When SbIF2 [Pca2_1] is calculated with r2SCAN+D4, the formation energy is -1.73 eV/atom. When As4S3 [R3m] is calculated with r2SCAN+rVV10, the volume is 25.9 Å³/atom. When As4S3 (Pnma) is measured, the volume is 26.08 Å³/atom (diffraction). When TiZn2Sn [P4/mmm] is calculated with DFT (r2SCAN), the shear modulus is 64 GPa and the Young's modulus is 161 GPa. When LiLuMo3O8 [P63mc] is calculated with DFT (r2SCAN), the density is 6.60 g/cm³, the energy above competing phases is -6 meV/atom and the cohesive energy is 5.99 eV/atom. We ran Boltzmann equation in the hybrid HSE06 on RhSbO4 [I4_1md] (temperature: 300) and found that its mean lattice thermal conductivity in HSE06 at 300 K is 42.9 W/(m K), its lattice thermal conductivity in its worst direction at 300 K by the Boltzmann equation in HSE06 is 34.88 W/(m K), its ratio of the best direction's lattice thermal conductivity to the worst's at 300 K by the Boltzmann equation in HSE06 is 1.69, its mean width of the phonons, as a share of their frequency, at 300 K by the Boltzmann equation in HSE06 is 0.48 % and its share of the lattice thermal conductivity that is tunnelling between modes at 300 K by the Boltzmann equation in HSE06 is 1.70 %. When γ-Ni2SiO4 (temperature: 300) is calculated with Boltzmann equation in the hybrid HSE06, the mean width of the phonons, as a share of their frequency, at 300 K by the Boltzmann equation in HSE06 is 1.00 % and the share of the lattice thermal conductivity that is tunnelling between modes at 300 K by the Boltzmann equation in HSE06 is 1.69 %. When ScTiN2 [P4/mmm] (double counting: following, bands: r2scan, kelvin: 600, wavelength: 633) is calculated with r2SCAN+DMFT at 600 K with no U on the anions, the paramagnet's gap in DMFT's optics is 0.0 eV, the reflectance at 633 nm by DMFT is 19 %, the absorption coefficient at 633 nm by DMFT is 20.3 per μm, the weight of the conductivity under 0.5 eV by DMFT, as a share of the bands' is 92 %, the solar absorptance of a metal's flat surface by DMFT is 47 % and the daylight transmittance of a 10 nm film by DMFT is 73 %. We ran DFT (r2SCAN) on Tl2Ti2O7 [P2_1/c] and found that its bulk modulus is 151 GPa.